Benchmark for Sr2MgWO6 (I4/m)

Highest zone-center phonon (calculated without LO-TO splitting): lab: 857 cm⁻¹ (powder, Raman) | calculated: PBE 811.3 cm⁻¹; LDA 866.6 cm⁻¹; PET-OMat-S (machine-learned potential) 811 cm⁻¹; r²SCAN 853 cm⁻¹; HSE06 870 cm⁻¹
Band gap: lab: 3.6 eV (optical gap, onset of absorption, approximate) | calculated: HSE06 4.48 eV; DD-RSH-CAM with spin-orbit coupling 5.74 eV; rSCAN 3.05 eV; PBE0 5.00 eV; PBE 3.07 eV; PW91 3.13 eV; PBEsol 3.02 eV; G0W0 with spin-orbit coupling 5.05 eV; GW (G0W0 from r2SCAN) 5.07 eV; evGW0 5.44 eV; mBJ 4.06 eV; r²SCAN 3.45 eV; PBE0@PBE 5.44 eV; LDA 2.99 eV
Lattice constant a: lab: 5.588 Å (295 K, powder diffraction) | calculated: PBE 5.627 Å; r²SCAN 5.578 Å; LDA 5.497 Å; PBEsol 5.556 Å
Lattice constant c: lab: 7.946 Å (powder X-ray diffraction); 7.949 Å (295 K, X-ray diffraction); 7.945 Å (295 K, powder diffraction) | calculated: LDA 7.902 Å; r²SCAN 7.976 Å; PBEsol 7.97 Å; PBE 8.052 Å